Simulation summary

Crystal	Space group	System	experimental value	Theory	Remark	Average volume per atom [Å^3/atom]
HfAg2In	P2/m	-	-	BEEF-vdW	-	20.7
NbOCl2Br	C2/m	at 4 GPa	-	PET-OMat-S+D3(BJ) (machine-learned potential)	-	20.9
Mg2ScPd	F-43m	-	-	HSE06	-	18.9
ordered Si0.5Ge0.5O2	P1	pressure: 2 GPa	-	PBEsol	-	12.3
Cs2PdF6	P-3m1	at 5 GPa	Cs2PdF6 (Fm-3m) at ambient pressure: volume = 20.25 Å³/atom (diffraction)	r2SCAN+D3(BJ)	-	16.0
Ga2AlN3	Imm2	-	-	PET-OMAD-S (machine-learned potential)	-	11.1
FrRb2Ag3Bi2	R-3m	-	-	rMS-RPBEl	-	39.4
RaS2	C2/c	+1.6% (001) biaxial strain	-	PBEsol	-	30.9
ZrTaAlC	P63mc	-	-	PET-OMat-S (machine-learned potential)	-	15.9
CaLa2TiO6	R3	-	-	r²SCAN	doubtful	13.6
SnSiC	P-3m1	-3% [1-100] uniaxial strain	-	PBEsol	-	17.3
InAlO3	Cmc21	-	-	HSE06+D3(BJ)	-	11.9